Q: What does r²SCAN+rVV10 give for α-MnS (space group Fm-3m)?
A: The E_form is -1.1 eV atom⁻¹.
Measurements on it find a formation enthalpy of -213.4 kJ/mol, or -1.106 eV/atom (298 K, Mills's evaluation of mainly calorimetric measurements).

Q: What does r²SCAN give for CoCN₂ (space group No. 194)?
A: The E_form is 0.1 eV atom⁻¹.